First-principles data

Q: What does HSE give for neutral interstitial Sc in LaY2ScP4 (P2/m) (32-atom cell)?
A: The average DOS within approximately ±0.4 eV of the Fermi level is 0.208 states/eV per atom.

Q: What does HSE give for HfTiSe4 (Pc)?
A: The theoretical band gap is 0.9 eV.

Q: What does GGA-PBEsol give for Co4Ga3Ge (110) (P4/mmm) (10.0 Å film)?
A: The vacuum work function is 4.9 eV.

Task: estimate the HSE result for Pt2TeSCl4 (P1) (remark: doubtful: it includes the strain energy of another functional's geometry).
Answer: formation energy referenced to the P-1 phases of PtTeCl2 and PtSCl2 10.68 meV atom⁻¹

Task: estimate the BEEF-vdW result for BaMgAu2Ga (100) (I-4m2) (6.6 Å film).
Answer: vacuum work function 3.4 eV

Task: estimate the r2SCAN+D3(BJ)-ATM result for O substituting for C (next to 4 Hf and 2 Zr) in HfZr2C3 (I4/mmm) (1 in 15).
Answer: ΔE_sub -4.4 eV

Q: What does HSE06+D3(BJ) give for a neutral Pt vacancy defect (site 3 of 5) in PtSeTe (P3m1) (45-atom cell)?
A: The average DOS within approximately ±0.4 eV of the Fermi level is 0.280 states/eV per atom.

Q: What does HSE give for PbBPO5 (P3121)?
A: The theoretical largest gap near EF is 6.005 eV and the theoretical highest occupied to lowest unoccupied eigenvalue gap is 6.005 eV.

In experiments on GaAl2N3 (alloy, P63mc), the band gap is 4.87 eV (film, optical transmittance and reflectance).
Task: estimate the GW (G₀W₀@r2SCAN) result for GaAl2N3 (P4/nmm).
Answer: theoretical largest gap near EF 3.968 eV and theoretical highest occupied to lowest unoccupied eigenvalue gap 3.968 eV

Task: estimate the LDA result for Na2SrO2 (11-20) (P-3m1) (5.6 Å film).
Answer: VBM depth below vacuum 3.3 eV

Task: estimate the LDA result for Ba2Sr3Ca (Amm2).
Answer: volume 48 Å^3/atom

Task: estimate the PET-OMAD-S (machine-learned potential) result for Mg2LaAu4Zn (11-20) (R-3m) (11.3 Å film).
Answer: γ_surf 0.9 J/m^2